| Crystal | Space group | Theory | Atomic volume [Å3/atom] | experiment |
|---|---|---|---|---|
| tetragonal NaFe2Ge2 | I4/mmm, tetragonal | PBE | 16.1 | - |
| orthorhombic EuPdTl2 | Cmcm, orthorhombic | r2SCAN | 24.9 | volume = 24.55 Å³/atom (diffraction) |
| tetragonal NaBrF2 | I-4m2, tetragonal | r2SCAN | 23.9 | - |
| orthorhombic Y2NiAl | Amm2, orthorhombic | r2SCAN | 22.8 | - |
| orthorhombic Cs2FeVO5 | Imma, orthorhombic | r2SCAN | 20.6 | - |
| Fe5Nb2O12 | R3 | r2SCAN+rVV10 | 10.9 | - |
| monoclinic Cs2K2RhO4 | C2/m, monoclinic | r2SCAN | 21.6 | - |
| CoSbF6 | R-3 | r2SCAN+U | 14.4 | - |
| Co2Ge | Pnma | r2SCAN | 11.3 | - |
| KNiInF6 | Pna21 | r2SCAN+U | 14.6 | - |
| trigonal NaMn2F6 | P-31c, trigonal | PBE | 12.7 | - |
| vacancy-ordered double perovskite K2PtBr6 | Fm-3m | PBE | 32.9 | volume = 30.80 Å³/atom (diffraction) |